First-principles data

According to GGA-PBEsol, MgHg2BeTe4 (P-4m2) has a formation energy of -0.3 eV/atom. According to HSE12+SOC, BaSr2ZrAl2O9 (P-3m1) (-1% biaxial strain in the (0001) plane) has a cell volume per atom of 12 Å³/atom. According to GGA-PBEsol, Fe5Co (P-62m) has a calculated density of 9.533 g/cm³, a mean NN distance of 2.380 angstrom, a unit cell dimension a of 4.205 angstrom, a unit cell dimension c of 3.847 angstrom, an average bond length from Co to its 12 closest atoms of 2.405 angstrom and an average bond length from Fe to its 12 closest atoms of 2.404 angstrom. According to PBEsol+D3, delafossite silver aluminate (R-3m) has a cell volume per atom of 11 Å³/atom. In experiments on AgAlO2 (P63/mmc), the volume is 11.09 Å³/atom (diffraction). According to GGA-PBEsol, Ti2CoGe (F-43m) has a Debye temperature from elastic constants of 390.5 K. At the r²SCAN level, Ba2ScAsS2O4 (I4/mmm) (remark: doubtful: the cell and its end members may not have kept one structure) shows an E_mix (ref. Ba2ScAsO6 and Ba2ScAsS6, both Fm-3m) of 261.5 meV atom⁻¹. According to HSE06+D3(BJ), Hf2PtS5Se (P3m1) (+2% uniaxial strain along [1-100]) (remark: without LO-TO splitting) has a maximum zone-center phonon frequency (no LO-TO splitting) of 355 cm⁻¹. According to GGA-PBEsol, LiVOsGe (F-43m) (remark: doubtful: the gap is so narrow that the bands may be crossed or inverted) has a computed minimum vertical band gap of 0.902 eV. According to HSE, Ag2In4Ni2BiSb3 (C2) (remark: doubtful: the cell and its end members may not have kept one structure) has an E_mix (ref. AgIn2NiBi2 and AgIn2NiSb2, both F222) of -8.761 meV atom⁻¹. According to HSE12, Au3Mn2 (I4/mmm) (remark: not the ground state) has a cell volume per atom of 17 Å³/atom. At the r²SCAN level, Zn2Cd4SeTe5 (P3m1) (+1.5% biaxial strain in the (0001) plane) (remark: without LO-TO splitting) shows a maximum zone-center phonon frequency (no LO-TO splitting) of 214 cm⁻¹. According to MACE-MPA-0 (machine-learned potential), RuPtAl2 (Pmmm) has a lowest Γ-point phonon frequency excluding acoustic modes (imaginary reported as negative) of 103.2 cm⁻¹.